Computed values

Formula, Space group, Case, Theory, Result, lab value
Sn₃SSe₂, P-3m1, at 3 GPa, GGA-PBEsol, lattice constant a 4.094 Å; lattice constant c 9.981 Å; density 6.261 g/cm³; mean distance to the nearest neighbour 2.876 Å; shortest distance from Se to its first shell of neighbours 2.917 Å; longest distance from Se to its first shell of neighbours 2.921 Å, -
trigonal platinum dibismuthide, P31m, -3% (0001) biaxial strain, GGA-PBE, lattice constant a 6.477 Å; lattice constant c 6.570 Å; density 12.80 g/cm³; mean distance to the nearest neighbour 2.820 Å; shortest distance from Pt to its first shell of neighbours 2.794 Å; longest distance from Pt to its first shell of neighbours 2.917 Å, "unstrained PtBi2 (pyrite, Pa-3): density 13.526 g/cm³ (298 K); unstrained PtBi2 (trigonal layered, noncentrosymmetric P31m): a = 6.571, c = 6.171 Å (single crystal, single-crystal X-ray diffraction)"
Hf₄NiSi, P4/mcc, -, GGA-PBE, lattice constant a 6.525 Å; lattice constant c 5.175 Å, -
GaAlNSb, R3m, at 4 GPa, PBE+D3(BJ), lattice constant a 3.098 Å; lattice constant c 24.40 Å; density 5.710 g/cm³; mean distance to the nearest neighbour 2.097 Å; shortest distance from Sb to its first shell of neighbours 2.692 Å; longest distance from Sb to its first shell of neighbours 2.692 Å, -
Cs₃RbF₄, Cmmm, [100] axis strained uniaxially by -1.5%, GGA-PBE, lattice constant a 8.409 Å; lattice constant b 12.09 Å; lattice constant c 4.293 Å; density 4.262 g/cm³; mean distance to the nearest neighbour 2.980 Å; shortest distance from Rb to its first shell of neighbours 2.951 Å, -
GeSi₂N₄, Pm, -, GGA-PBEsol, lattice constant a 7.740 Å; lattice constant b 2.966 Å; lattice constant c 7.768 Å; density 3.962 g/cm³; mean distance to the nearest neighbour 1.749 Å; β of the conventional cell 119.7 °, -
TiSiC₂, P3m1, [0001] axis strained uniaxially by +0.5%, GGA-PBEsol, lattice constant a 3.236 Å; lattice constant c 5.082 Å; density 3.601 g/cm³; mean distance to the nearest neighbour 1.915 Å; shortest distance from C to its first shell of neighbours 1.882 Å; longest distance from C to its first shell of neighbours 2.110 Å, -
Ga₄TeSe₂S, P3m1, -1.5% (0001) biaxial strain, PBE+D3(BJ), lattice constant a 3.762 Å; lattice constant c 16.03 Å; density 5.042 g/cm³; mean distance to the nearest neighbour 2.463 Å; shortest distance from S to its first shell of neighbours 2.403 Å; longest distance from S to its first shell of neighbours 2.403 Å, -
iron monoboride, Pnma, [010] axis strained uniaxially by +1.2%, GGA-PBEsol, lattice constant a 5.275 Å; lattice constant b 2.976 Å; lattice constant c 3.949 Å; density 7.142 g/cm³; mean distance to the nearest neighbour 1.957 Å; shortest distance from B to its first shell of neighbours 1.806 Å, "FeB (Pnma): a = 5.51, b = 2.95, c = 4.06 Å (powder, room-temperature XRD, on the paper's own axes); unstrained FeB (orthorhombic, Pnma): density 6.73 g/cm³ (theoretical density)"
Ge2Ga2O5, P-3m1, at 0.5 GPa, rev-vdW-DF2, lattice constant a 3.100 Å; lattice constant c 12.76 Å; density 5.703 g/cm³; mean distance to the nearest neighbour 2.130 Å; shortest distance from O to its first shell of neighbours 1.920 Å; longest distance from O to its first shell of neighbours 2.340 Å, -
WMo₃Se₄Te₄, Pm, +0.75% (001) biaxial strain, rev-vdW-DF2, lattice constant a 5.961 Å; lattice constant b 3.445 Å; lattice constant c 13.58 Å; density 7.726 g/cm³; mean distance to the nearest neighbour 2.610 Å; shortest distance from W to its first shell of neighbours 2.551 Å, -
Ti₄NbN₅, C2/m, [100] axis strained uniaxially by +1%, GGA-PBE, lattice constant a 10.16 Å; lattice constant b 3.015 Å; lattice constant c 7.440 Å; density 5.953 g/cm³; mean distance to the nearest neighbour 2.116 Å; shortest distance from Nb to its first shell of neighbours 2.181 Å, -